Computed values

N2ScY (No. 129), keeping the ScInN2 lattice by SCAN -> calculated smallest valence-to-conduction band gap at the same k-point 0.296 eV
rock-salt potassium fluoride by GW (G₀W₀@PBE) -> calculated smallest valence-to-conduction band gap at the same k-point 9.871 eV [experimental value: band gap 11.0 eV]
Al2GaN3 (No. 119) by HSE06@PBE -> calculated smallest valence-to-conduction band gap at the same k-point 4.564 eV [experimental value: Al2GaN3 (alloy, P63mc): band gap 4.87 eV (film, optical transmittance and reflectance)]
rutile tin dioxide, -3% (001) biaxial strain by DFT (PBEsol) -> calculated smallest valence-to-conduction band gap at the same k-point 1.199 eV [experimental value: unstrained SnO2 (rutile, P42/mnm): band gap 3.7 eV]
double perovskite Cs2F6NaSc by hybrid DFT (HSE06) -> calculated smallest valence-to-conduction band gap at the same k-point 9.486 eV
zinc-blende beryllium selenide by DFT-LDA -> calculated smallest valence-to-conduction band gap at the same k-point 4.185 eV [experimental value: smallest direct gap 5.5 eV (zincblende, direct gap at zone centre)]
C2SiZr (No. 156), -3% (0001) biaxial strain by PBE0 -> calculated smallest valence-to-conduction band gap at the same k-point 1.529 eV
BeHgS2 (No. 160), uniaxially strained by +3.6% along [0001] by GW (G₀W₀@PBE) -> calculated smallest valence-to-conduction band gap at the same k-point 1.225 eV
AlGaN2 (No. 166), keeping the ScAlN2 lattice by DFT (PBEsol) -> calculated smallest valence-to-conduction band gap at the same k-point 1.965 eV
delafossite CuInO2 (R-3m) by DFT-LDA -> calculated smallest valence-to-conduction band gap at the same k-point 0.890 eV
BaHgO2 (No. 166), -1.5% biaxial strain parallel to (0001), zero out-of-plane strain by PBE0@PBE -> calculated smallest valence-to-conduction band gap at the same k-point 4.873 eV
hexagonal lithium phosphide (No. 194), -2% (0001) biaxial strain by DFT (PBEsol) -> calculated smallest valence-to-conduction band gap at the same k-point 2.017 eV
AlSb (F-43m), at 2 GPa by DFT-LDA -> calculated smallest valence-to-conduction band gap at the same k-point 1.574 eV [experimental value: AlSb (F-43m) at ambient pressure: smallest direct gap 2.22 eV (300 K)]
MgZnO2 (R-3m), -1.6% uniaxial strain along [1-100] by DFT-LDA -> calculated smallest valence-to-conduction band gap at the same k-point 3.273 eV [experimental value: MgZnO2 (alloy, P63mc): band gap 4.5 eV (film)]
Ga2ScInN4 (P4mm) by HSEsol -> calculated smallest valence-to-conduction band gap at the same k-point 2.102 eV
SrMg2As2 (P-3m1), on the lattice of CaMg2As2 by DFT (PBEsol) -> calculated smallest valence-to-conduction band gap at the same k-point 1.789 eV
magnesite (magnesium carbonate) by HSE06@PBE -> calculated smallest valence-to-conduction band gap at the same k-point 7.668 eV
AlGa2P3 (No. 119) by DFT-LDA -> calculated smallest valence-to-conduction band gap at the same k-point 1.654 eV
cubic cadmium selenide (No. 216) by DFT (PBEsol) -> calculated smallest valence-to-conduction band gap at the same k-point 0.474 eV [experimental value: band gap 1.7 eV (zincblende, 300 K)]
rock-salt calcium selenide (No. 225), -3% biaxial strain parallel to (001), zero out-of-plane strain by PBE0 -> calculated smallest valence-to-conduction band gap at the same k-point 4.514 eV [experimental value: unstrained CaSe (NaCl structure, Fm-3m): smallest direct gap 4.9 eV (2 K, at X)]
CuS2Sc (No. 156) by DFT (PBE) -> calculated smallest valence-to-conduction band gap at the same k-point 1.502 eV [experimental value: smallest direct gap 2.3 eV (optical absorption)]
cubic cadmium telluride (No. 216) by HSE06@PBE -> calculated smallest valence-to-conduction band gap at the same k-point 1.497 eV [experimental value: band gap 1.5 eV (zinc blende)]
K2S (Fm-3m), at 4 GPa by HSE06@PBE -> calculated smallest valence-to-conduction band gap at the same k-point 4.197 eV
antifluorite rubidium sulfide, at 8 GPa by hybrid DFT (HSE06) -> calculated smallest valence-to-conduction band gap at the same k-point 4.119 eV
HgZn2S3 (I-4m2) by PBE0@PBE -> calculated smallest valence-to-conduction band gap at the same k-point 2.720 eV
GaAl3N2As2 (P-4m2) by PBE0@PBE -> calculated smallest valence-to-conduction band gap at the same k-point 2.140 eV
InNaSe2 (No. 166), at 4 GPa by HSE06@PBE -> calculated smallest valence-to-conduction band gap at the same k-point 2.151 eV
LiMgAs (F-43m) by DFT (PBEsol) -> calculated smallest valence-to-conduction band gap at the same k-point 1.639 eV
STeZn2 (No. 160), +1.5% (0001) biaxial strain by PBE+D3(BJ) -> calculated smallest valence-to-conduction band gap at the same k-point 0.410 eV
LiBeP (P4/nmm) by GW (G₀W₀@PBE) -> calculated smallest valence-to-conduction band gap at the same k-point 2.322 eV
cubic sodium sulfide, at 6 GPa by DFT (PBEsol) -> calculated smallest valence-to-conduction band gap at the same k-point 2.927 eV
cubic perovskite cesium cadmium fluoride, -1% (001) biaxial strain by DFT (PBEsol) -> calculated smallest valence-to-conduction band gap at the same k-point 4.430 eV